Within AM05, ZrCoNiSi2 (I-4m2) is found to have an average volume per atom of 13.2 Å³ per atom.
Within PBEsol, BaZnOSe (P63mc) is found to have an average volume per atom of 22.3 Å³ per atom.
CrB-type VB (Cmcm) (-1.6% uniaxial strain along [010]) was studied in PBEsol, where its average volume per atom equals 8.8 Å³ per atom. Experiment gives unstrained VB (Cmcm) a volume of 9.43 Å³/atom (diffraction).
SrCoO2 (P3121) was studied in HSE06, where its average volume per atom equals 15.3 Å³ per atom.
ordered In2As0.5P0.5Bi (I-4) was studied in N12, where its average volume per atom equals 32.1 Å³ per atom.
Within revTPSS, Mo2BP (P63/mmc) is found to have an average volume per atom of 12.7 Å³ per atom.
Within r2SCAN+D3(BJ)-ATM, BiAsS3 (Pmn21) is found to have an average volume per atom of 24.3 Å³ per atom.
Within OFR2, ordered Si0.5Ge0.5 (P-6m2) (-0.5% biaxial strain in the (0001) plane) is found to have an average volume per atom of 20.9 Å³ per atom.
Within r²SCAN, open-framework silicon (Si24) (+1.6% uniaxial strain along [010]) is found to have an average volume per atom of 21.9 Å³ per atom. Experimentally, unstrained Si (Fd-3m) has a volume of 20.02 Å³/atom (298 K, diffraction).
Within PET-OMAD-S (machine-learned potential), AgPt (P4/nmm) (2 + 2 superlattice) is found to have an average volume per atom of 15.7 Å³ per atom.
scandium monosulfide (P63/mmc) was studied in optB88-vdW, where its average volume per atom equals 18.0 Å³ per atom. When ScS (Fm-3m) is measured, the volume is 17.23 Å³/atom (diffraction).
Within vdW-DF-cx, TaSi4C5 (P3m1) is found to have an average volume per atom of 11.2 Å³ per atom.